Calculated properties

Calculations on Ca₃Ag₂AsP₃ in Cm with HSE06 yield an E_form of -0.70 eV per atom.
Calculations on C₁₆H₁₀O₄S₁₀ in P-1 (at p = 2 GPa) with rVV10 (remark: doubtful: the cell isn't fully relaxed) yield a calculated lowest direct bandgap of 0.554 eV.
With PBEsol, we obtain for CoSnCl₆ in R-3 a magnetic moment per atom of 0.38 μB per atom.
Calculations on LaHfNbO₆ in P312 with PBEsol yield a bulk elastic modulus of 142 GPa.
Calculations on Sr₃Au₂Zn₂As₄ in P-3m1 with r²SCAN yield a ρ_calc of 6.836 g/cm^3, a mean NN distance of 2.736 angstrom, an a of 4.403 angstrom, a lattice constant c of 15.73 angstrom and an average nearest-neighbor distance at the 3-coordinate Au site of 2.542 angstrom.
Calculations on YCrPd₆ in P4/mmm with PBEsol (remark: not the ground state) yield a VRH shear modulus G of 62.63 GPa, a Hill-averaged Young's modulus of 166.4 GPa, a C11 of 209.9 GPa, a C12 of 140.2 GPa, a C13 of 134.8 GPa and a C33 of 220.3 GPa.
Calculations on Hf₅W₄ in P-3m1 with r²SCAN yield a near-Fermi-level density of states (DOS, window half-width ≈ 0.2 eV) of 1.123 states/eV per atom.
With r²SCAN, we obtain for fcc cobalt an average volume per atom of 10.8 Å³/atom. Experiment gives it a volume of 11.13 Å³/atom (diffraction).
With PBEsol, we obtain for Al3PAs2 in Immm an average volume per atom of 17.4 Å³/atom.
Calculations on α-Ta2C in P-3m1 with PET-MAD-S 1.6 (machine-learned potential) yield a bulk elastic modulus of 247 GPa.
With MACE-MPA-0 (machine-learned potential), we obtain for Al4Te3Se3 in Cm (remark: without LO-TO splitting) a highest Γ-point phonon frequency of 382 cm⁻¹.
Calculations on Cu₂Al₃ in P-3m1 (+1.6% [1-100] uniaxial strain) with PBEsol yield a near-Fermi-level density of states (DOS, window half-width ≈ 0.2 eV) of 0.271 states/eV per atom, an E(ε) − E(0) of 1.055 meV atom⁻¹ and a longitudinal stress in uniaxial tension (+) or compression (−) of 1.698 GPa.
With MS-B86bl, we obtain for Li₄MnPd₅ in P4/mmm (remark: not the ground state) a near-EF spin polarization of -5.66 % and a largest single-site spin moment (m_max) of 4.083 Bohr magnetons.
With PBEsol, we obtain for TaCrW₂C₃ in R3m (at p = 12 GPa) a calculated Eg of 0.00 eV.
Calculations on YbFCl in P4/nmm (at p = 3 GPa) with PBEsol yield a reciprocal of the direction-averaged inverse hole effective mass of 1.010 m0 and a median energy of optical transitions of 10.41 eV.
Calculations on β-gallium nitride (+0.8% [110] uniaxial strain) with GLLB-SC yield an effective mass of electrons of 0.18 m0. Experimentally, unstrained GaN (zincblende, F-43m) has an electron mass of 0.15 m_e (band edge).